We ran LDA on Ba4 Pd1 (Pm3̄m, No. 221) and found that its density of states within about 0.2 eV of the Fermi level is 0.858 states/eV per atom, its shear modulus (Hill average) is 8.11 GPa, its Young's modulus (Hill average) is 21.45 GPa, its elastic constant C11 is 33.04 GPa, its elastic constant C12 is 13.73 GPa and its elastic constant C44 is 7.22 GPa.
When K1 La1 O6 Zr2 (C2/m, No. 12) is calculated with SevenNet-l3i5+D3(BJ) (machine-learned potential), the shear modulus (Hill average) is 31.24 GPa, the Young's modulus (Hill average) is 81.63 GPa, the Poisson's ratio (Hill average) is 0.306, the longitudinal speed of sound in a polycrystal is 5.300 km/s, the transverse speed of sound in a polycrystal is 2.799 km/s and the elastic Debye temperature is 349.1 K.
When Al1 In2 N5 Sc2 (R3̄m, No. 166) (R-3m order with 25% unlike pairs) is calculated with MACE-MPA-0 (machine-learned potential), the shear modulus (Hill average) is 104.6 GPa, the Young's modulus (Hill average) is 265.3 GPa, the elastic constant C11 is 369.1 GPa, the elastic constant C12 is 139.6 GPa, the elastic constant C13 is 93.00 GPa and the elastic constant C33 is 332.1 GPa.
We ran GW (G0W0@r2SCAN) on Ga2 Se1 Te1 (P3̄m1, No. 164) and found that its theoretical band gap is 1.6 eV. Experimentally, GaTe0.5Se0.5 (alloy, monoclinic, C2/m) has a band gap of 1.8 eV (nanostructure, photoluminescence).
When Pb1 Sn4 Te5 (R3̄m, No. 166) is calculated with PET-MAD-S 1.6 (machine-learned potential), the shear modulus (Hill average) is 20.52 GPa, the Young's modulus (Hill average) is 52.16 GPa, the elastic constant C11 is 64.37 GPa, the elastic constant C12 is 18.48 GPa, the elastic constant C13 is 30.94 GPa and the elastic constant C33 is 52.29 GPa.
We ran MACE-MPA-0 (machine-learned potential) on Au1 Ni1 P1 (P4/nmm, No. 129) and found that its volume is 15 Å³ per atom.
When mercury(I) bromide (HgBr) (I4/mmm, No. 139) is calculated with r2SCAN+D3(BJ), the theoretical smallest direct gap is 2.867 eV.
We ran vdW-DF-cx on Ga5As2Sb3 (I-4m2) and found that its theoretical band gap is 0.0 eV.
When Hf2NbSe2Te4 (P3m1) (+3% biaxial strain in the (0001) plane) is calculated with MN12-SX, the theoretical band gap is 0.0 eV.
We ran r2SCAN+D3(BJ) on ZnAl2SnN4 (Pm) (Pm order with 46% unlike pairs) and found that its volume is 12 Å³ per atom.
We ran r2SCAN on VPd6In (P4/mmm) and found that its lattice constant a is 3.926 Å, its lattice constant c is 7.906 Å, its density is 10.96 g/cm³, its mean distance to the nearest neighbour is 2.734 Å, its shortest distance from In to its first shell of neighbours is 2.776 Å and its longest distance from In to its first shell of neighbours is 2.853 Å.
When As1 In6 P4 Sb1 (P3m1, No. 156) (-2% biaxial strain in the (0001) plane) is calculated with PBEsol, the energy relative to the unstrained cell is 8.598 meV/atom and the mean in-plane stress, positive in tension is -2.554 GPa.
When O3 Pt1 Sr1 (P6₃22, No. 182) is calculated with HSE06, the density is 7.148 g/cm³, the mean distance to the nearest neighbour is 2.122 Å, the lattice constant a is 5.667 Å, the lattice constant c is 5.524 Å and the mean distance from the Sr site to its 6 nearest neighbours is 2.537 Å.
When Bi1 Pd2 Te1 (P6̄m2, No. 187) (+1.2% uniaxial strain along [1-100]) is calculated with PBEsol, the density of states within about 0.2 eV of the Fermi level is 0.515 states/eV per atom, the mean Fermi velocity is 5.879 10⁵ m/s, the energy relative to the unstrained cell is 0.578 meV/atom and the uniaxial stress, positive in tension is 0.691 GPa.
When Mn3FeHg2Al2 (Fmmm) (on the lattice of Mn3FeZn2Al2) is calculated with r2SCAN, the net magnetic moment is 1.4 μB per atom.
When α-NiMoO4 (C2/m) is calculated with PBEsol, the mean electron effective mass is 1.82 electron masses.
When Cs2RbIrO6 (Fm-3m) is calculated with LDA, the volume is 18 Å³ per atom.
We ran HSE06 on L12 FePd3 (Pm-3m) and found that its net magnetic moment is 1.1 μB per atom. As measured, it has a saturation moment per atom of 1.09 μB (Cu3Au type, 0 K, ordered state).
We ran r2SCAN on gamma-zirconium monohydride (-0.8% biaxial strain in the (001) plane) and found that its lattice constant a is 3.227 Å, its lattice constant c is 4.996 Å, its density is 5.890 g/cm³, its mean distance to the nearest neighbour is 2.040 Å, its shortest distance from Zr to its first shell of neighbours is 2.040 Å and its longest distance from Zr to its first shell of neighbours is 2.040 Å. Measurements on unstrained ZrH (P42/mmc) find a = 3.243, c = 4.948 Å (diffraction).
We ran rVV10 on C₈H₁₂N₄ (P1̄, No. 2) and found that its mean electron effective mass is 3.48 electron masses.
When Ag2 Cd1 Si1 Te4 (Aem2, No. 39) is calculated with r2SCAN, the formation energy is -0.1 eV per atom.
We ran SevenNet-0 (machine-learned potential) on Ge4 Pt1 (P3₁21, No. 152) and found that its lowest optical phonon at the zone centre (negative if imaginary) is 53.33 cm⁻¹.
We ran HSE06 on As1 O6 Sr1 V1 (P312, No. 149) (on the lattice of BaVAsO6) and found that its theoretical smallest direct gap is 3.203 eV.
When PdAu5Ga2Bi2 (P3m1) is calculated with PBEsol, the density of states within about 0.2 eV of the Fermi level is 0.356 states/eV per atom.